First-principles data

defect chalcopyrite CdGa2Te4 (I-4)
functional: r2SCAN+rVV10
atomic volume: 32 Å³ per atom
lab value: volume = 31.32 Å³/atom (diffraction)

CsTl(IO3)2 (R3m)
functional: r²SCAN
atomic volume: 20 Å³ per atom

KNbB2O6 (Cm)
functional: r2SCAN+rVV10
atomic volume: 14 Å³ per atom

Na3Th(PO4)(P2O7) (P-1)
functional: r²SCAN
atomic volume: 13 Å³ per atom